Computed values

ZrNb2N3 (P-3m1) | GGA-PBE | density of states within about 0.2 eV of the Fermi level 0.448 states/eV per atom
C15 SrPd2 | GGA-PBE | volume 20.8 Å³ per atom; vs measured: volume = 19.97 Å³/atom (diffraction)
tantalum diselenide, nanosheet, +1.5% uniaxial strain along the shortest lattice vector | MACE-MPA-0 (machine-learned potential) (remark: without LO-TO splitting) | highest zone-center phonon 245 cm⁻¹
Cu2NiF6 (P4_2/mnm, No. 136) | r²SCAN | magnetic moment 0.00 μB per atom
Mo2SSeTe2 (P3m1) | vdW-DF | computed band gap 0.27 eV
PbSi7 (R3m, No. 160) | PET-OMat-S (machine-learned potential) (remark: without LO-TO splitting) | highest zone-center phonon 482 cm⁻¹
ordered CaS0.5Te0.5 (P-6m2, No. 187) | LDA | static dielectric constant 12.0
ScInN2 (C2/m), -0.8% biaxial strain in the (001) plane | GGA-PBE | longest distance from Sc to its first shell of neighbours 2.321 Å | strain normal to the (001) plane 0.658 %
BaSc2NbO6 (R32, No. 155) | SevenNet-l3i5 (machine-learned potential) | volume 13.8 Å³ per atom
ScAlO3, sheet | PET-OMat-S (machine-learned potential) | lowest optical phonon at the zone centre (negative if imaginary) 64.08 cm⁻¹
Cs2PbSnCl6 (P4/m, No. 83), ε_[110] = -3%, uniaxial | GGA-PBE | computed band gap 1.61 eV
Nb3CB2 (Amm2, No. 38) | r²SCAN | formation energy -0.41 eV per atom
ordered Ga0.5Al0.5 (R-3m, No. 166), (10-10) plane strained biaxially by +3% | LDA | volume 16.4 Å³ per atom
FeAu7 (Fm-3m, No. 225) | PET-OMat-S (machine-learned potential) (remark: not the ground state) | longitudinal speed of sound in a polycrystal 3.007 km/s | transverse speed of sound in a polycrystal 0.902 km/s | elastic Debye temperature 118.1 K
BiInSe3, nanosheet, biaxial strain ε_∥ = -1.6% | HSE06@PBE | computed smallest direct gap 2.113 eV
omega-phase hafnium | LDA | density of states within about 0.2 eV of the Fermi level 0.804 states/eV per atom | mean Fermi velocity 3.859 10⁵ m/s | shear modulus (Hill average) 63.20 GPa | Young's modulus (Hill average) 162.0 GPa | elastic constant C11 218.2 GPa | elastic constant C12 90.60 GPa; vs measured: Hf (hcp, P63/mmc): shear modulus = 56 GPa (polycrystal, 298 K), Young's modulus = 138 GPa (294 K)
Ga2AlSbAs2 (P3m1, No. 156), ε_[11-20] = -2%, uniaxial | PET-OMat-S+D3(BJ) (machine-learned potential) | lowest optical phonon at the zone centre (negative if imaginary) 44.41 cm⁻¹
In5GaN6 (Cm, No. 8) | GFN1-xTB (tight binding) | volume 16.5 Å³ per atom
ordered Mg2Sn0.5Si0.5O4 (P2/m, No. 10), external pressure of 3 GPa | GGA-PBE | longest distance from Mg to its first shell of neighbours 2.232 Å | change in volume -2.439 %
ordered KTa0.5Nb0.5O3 (R3m, No. 160), external pressure of 6 GPa | GGA-PBE (remark: doubtful) | hole mass (harmonic mean over directions) 1.490 m_e
ordered In0.5Al0.5P (P-4m2, No. 115), (001) plane strained biaxially by +0.8% | r²SCAN | computed band gap 1.98 eV; vs measured: In0.5Al0.5P (zincblende random alloy, F-43m): smallest direct gap = 2.6 eV (film, low-temperature optical absorption)
laurite (ruthenium disulfide) | HSE | computed band gap 1.57 eV; vs measured: band gap = 1.4 eV
Sc2In3AlN6 (P2/m) | SevenNet-l3i5 (machine-learned potential) | volume 11.8 Å³ per atom
Ni3Cu3Sn2 (Pm), +3% shear strain between [010] and [001] | GGA-PBEsol | mean distance to the nearest neighbour 2.549 Å | shortest distance from Sn to its first shell of neighbours 2.589 Å | longest distance from Sn to its first shell of neighbours 2.735 Å
Nb4RuAlC2 (P-3m1, No. 164), +6.75% shear, axes [0001] and [11-20] | GGA-PBEsol | density of states within about 0.4 eV of the Fermi level 0.466 states/eV per atom
ordered CaTi0.5Zr0.5O3 (P4/mmm, No. 123) | r2SCAN+rVV10 (remark: doubtful) | hole mass (harmonic mean over directions) 1.327 m_e
TiCrC (R3m, No. 160) | GGA-PBEsol | density of states within about 0.2 eV of the Fermi level 0.832 states/eV per atom | mean Fermi velocity 2.383 10⁵ m/s | Drude plasma energy (mean over directions) 3.506 eV | Drude plasma energy (in the basal plane) 3.492 eV | Drude plasma energy (along c) 3.534 eV | resistivity times mean free path, ρλ (mean over directions) 11.16 10⁻¹⁶ Ω m²
MgZn5O6 (R3) | rigid-ion Morse (force field) | elastic constant C44 42.46 GPa | Poisson's ratio (Hill average) 0.381 | longitudinal speed of sound in a polycrystal 6.068 km/s | transverse speed of sound in a polycrystal 2.661 km/s | elastic Debye temperature 393.9 K
Sc2LuAlO6 (R3, No. 146) | GGA-PBE | computed band gap 4.42 eV
B2 W0.5Mo0.5 (Pm-3m, No. 221) | r²SCAN (remark: without LO-TO splitting) | highest zone-center phonon 188 cm⁻¹
FeGeSi (Ima2, No. 46), non-spin-polarized | GGA-PBEsol | lattice constant a 4.920 Å | lattice constant b 5.585 Å | lattice constant c 5.575 Å | density 6.788 g/cm³ | mean distance to the nearest neighbour 2.413 Å
ordered Si1.5Sn0.5C (P3m1, No. 156), external pressure of 6 GPa | rev-vdW-DF2 | volume 13.9 Å³ per atom